First-principles data

| crystal | symmetry | case | theory | remark | result | measured |
|---|---|---|---|---|---|---|
| RbLiHgSe2 | I-4m2 | - | hybrid DFT (HSE06) | - | calculated Eg (direct) 1.597 eV | - |
| SrO2 (strontium dioxide) | C2/c | under biaxial strain of -2.25% in the (001) plane | mTASK | - | calculated band gap 4.79 eV | - |
| delta-WN | P-6m2 | - | DFT (LDA) | - | cell volume per atom 9.8 Å3/atom | volume = 10.23 Å³/atom (diffraction) |
| Pt3RhCu2Al6 | I4mm | under biaxial strain of +1% in the (001) plane | DFT (r2SCAN) | - | density of electronic states g(E) within roughly 0.4 eV on either side of the Fermi level 0.331 states/eV per atom; energy difference ΔE with respect to the unstrained lattice 1.499 meV per atom; mean in-plane normal stress in the tension-positive convention 1.951 GPa | - |
| MgPdTe | F-43m | - | DFT (r2SCAN) | - | density of electronic states g(E) within roughly 0.2 eV on either side of the Fermi level 0.047 states/eV per atom | - |
| Cs5AuBr4 | I4/mmm | - | r2SCAN+D3(BJ)-ATM | without LO-TO splitting | highest Γ-point phonon frequency 94 cm^-1 | - |
| Au3CuCl4 | I-42m | at the lattice parameters of Ag3CuCl4 | hybrid DFT (HSE06) | - | calculated band gap 0.95 eV | - |
| ScNaTe2 | P-42_1m | at the lattice parameters of ScAgTe2 | DFT (PBEsol) | without LO-TO splitting | highest Γ-point phonon frequency 281 cm^-1 | - |
| 2H-NbS2 | P63/mmc | +2.4% biaxial strain in the (0001) plane | r2SCAN+D3(BJ) | - | lattice parameter a 3.413 angstrom; lattice parameter c 11.80 angstrom; calculated density 4.379 g/cm^3; mean NN distance 2.492 angstrom; shortest Nb–neighbor distance in the first coordination shell 2.492 angstrom; longest Nb–neighbour distance in the first coordination sphere 2.492 angstrom | unstrained NbS2 (hexagonal, P63/mmc): density = 4.41 g/cm³; unstrained NbS2 (hexagonal, two-layer, P63/mmc): a = 3.31, c = 11.89 Å |
| Mn4Pd3Fe | P4/mmm | - | PBEsol+DMFT | - | calculated band gap 0.00 eV | - |
| VCu2 | Immm | - | DFT (LDA) | - | density of electronic states g(E) within roughly 0.2 eV on either side of the Fermi level 0.697 states/eV per atom; mean Fermi speed 2.561 10⁵ m/s | - |
| CsRbK2OI2 | I4mm | - | DFT (r2SCAN) | - | cell volume per atom 38.9 Å3/atom | - |